Formula & Symmetry & Case & Functional & Remark & Highest optical phonon frequency at Γ [cm⁻¹] & experiment \\
\hline
Y2ScAlN4 & R-3m & - & PET-OMAD-S (machine-learned potential) & without LO-TO splitting & 653 & - \\
cubic ZrN & - & -2% biaxial strain parallel to (001) & CHGNet 0.3.0 (machine-learned potential) & without LO-TO splitting & 313 & - \\
TiCuAl4 & I4/mmm & - & GGA-PBEsol & without LO-TO splitting & 412 & - \\
Ta3NbC4 & I4/mmm & - & PET-OMAD-S (machine-learned potential) & without LO-TO splitting & 629 & - \\
ordered AlSb0.25As0.75 & I-42m & - & PET-OMAD-S (machine-learned potential) & without LO-TO splitting & 362 & - \\
3C-SiC & - & +1% strain applied along the [110] axis & GGA-PBEsol & without LO-TO splitting & 788 & unstrained SiC (3C (zinc blende), F-43m): highest zone-centre phonon 797.5 cm⁻¹ (292 K, FTIR reflectance) \\
GaBAsSb & R3m & +0.8% biaxial strain parallel to (0001) & MACE-MPA-0 (machine-learned potential) & without LO-TO splitting & 393 & - \\
CoCu2Al & P4/mmm & - & EAM (force field) & doubtful: it relaxed to a cell whose proportions differ from the given one's by over 8%; without LO-TO splitting & 305 & - \\